Simulation summary

Q: What does SCAN give for fct FePt (at 6 gigapascals)?
A: The volume is 13.2 Å³/atom.
Experiment gives FePt (P4/mmm) at ambient pressure a volume of 13.70 Å³/atom (diffraction).

Q: What does MACE-MPA-0 (machine-learned potential) give for hexagonal LaIr2Al3 (P6/mmm)?
A: The energy of formation is -0.79 eV/atom.

Task: estimate the LDA result for TaNb3Mo4 (Pmmm).
Answer: density of states within about 0.2 eV of the Fermi level 0.610 states/eV per atom

Task: estimate the PBEsol result for Mg2SSe (R-3m) (at 5 GPa).
Answer: volume 17.6 Å³/atom

Task: estimate the PBEsol result for Ta2NbAsP2 (Amm2) (remark: without LO-TO splitting).
Answer: top optical phonon 375 cm-1

Q: What does r²SCAN give for orthorhombic HgCd3Se2Te2 (Cmm2)?
A: The volume is 32.1 Å³/atom.

Q: What does PBEsol give for orthorhombic MnFe2In3 (Cmmm)?
A: The bulk modulus is 111 GPa.

Task: estimate the PET-OMat-S (machine-learned potential) result for cubic Y4Pd3PtBi4 (P-43m).
Answer: volume 25.5 Å³/atom